Calculated properties

Fr3CsBr4Cl4 (space group Amm2)
functional: PET-MAD-S 1.6 (machine-learned potential)
formation energy: -1.6 eV per atom

Br6In2KLa (space group R3, No. 146)
functional: PBEsol
static dielectric constant: 11

Ca2ZnPAs (space group Cmc21)
functional: r²SCAN+D3(BJ)
mean electronic relative permittivity: 8.803
long-wavelength refractive index (mean over directions): 2.967

GaGe2Sb (space group I-42d, No. 122), under an applied pressure of 4.5 GPa
functional: r²SCAN
lowest optical phonon at the zone centre (negative if imaginary): 56.31 cm⁻¹

SbF3 (antimony(III) fluoride) (space group Ama2, No. 40)
functional: LDA (VWN)
computed band gap: 4.4 eV
measured: optical gap 4.3 eV (UV-vis-NIR absorption edge)

AlN (aluminium nitride) (space group P42/mnm, No. 136), +2% biaxial strain parallel to (110), zero out-of-plane strain
functional: PET-MAD-S 1.6+D3(BJ) (machine-learned potential)
energy relative to the unstrained cell: 12.41 meV/atom
mean in-plane stress, positive in tension: 8.942 GPa

BaCa4Cd (space group P4/mmm)
functional: PBEsol
elastic constant C33: 24.19 GPa
elastic constant C44: 14.16 GPa
Poisson's ratio (Hill average): 0.267
longitudinal speed of sound in a polycrystal: 3.320 km/s
transverse speed of sound in a polycrystal: 1.872 km/s
elastic Debye temperature: 183.5 K

CdP4STl4 (space group R3m, No. 160), under an applied pressure of 1.5 GPa
functional: PBEsol
remark: without LO-TO splitting
highest zone-center phonon: 315 cm⁻¹